DFT results

Compound & Symmetry & expt. & Theory & Bulk modulus [GPa] \\
\hline
CaPbSeO$_6$ & P312, no. 149 & - & DFT-LDA & 108 \\
CoPtSi2 & Pmc21 & - & PET-OMat-S (machine-learned potential) & 183 \\
GdScO$_2$ & R$\bar{3}$m, no. 166 & - & MACE-MPA-0 (machine-learned potential) & 92 \\
CsZnAs & P4/nmm, no. 129 & - & GGA-PBEsol & 20 \\
Sc$_4$GeO$_8$ & C2/m, no. 12 & - & GGA-PBEsol & 132 \\
ZrSn2 & Cmcm & - & GGA-PBEsol & 94 \\
CaWO4 & I41/amd & CaWO4 (scheelite, I41/a): bulk modulus 74 GPa (powder, ADXRD in diamond-anvil cell) & r²SCAN & 81 \\
Be$_4$CdTe$_5$ & I$\bar{4}$m2, no. 119 & - & PET-OMat-S (machine-learned potential) & 50 \\
TlGa3Te4S4 & P1 & - & PET-OMat-S (machine-learned potential) & 15 \\
Mg2SiGeBi4 & I-4 & - & PET-OMat-S (machine-learned potential) & 32 \\
SnSi5 & Cmc21 & - & PET-OMAD-S (machine-learned potential) & 67 \\
Zr$_2$Ag$_2$GaAl & P$\bar{6}$m2, no. 187 & - & MACE-MPA-0 (machine-learned potential) & 101 \\
CaRh2GaGe & I4mm & - & GGA-PBEsol & 110 \\
GeSi6C7 & R3m & - & GGA-PBEsol & 217 \\
CsLiHgSe$_2$ & I$\bar{4}$m2, no. 119 & - & GGA-PBEsol & 25 \\
Ca$_2$AlNbO$_6$ & Fm$\bar{3}$m, no. 225 & - & vdW-DF-cx & 186 \\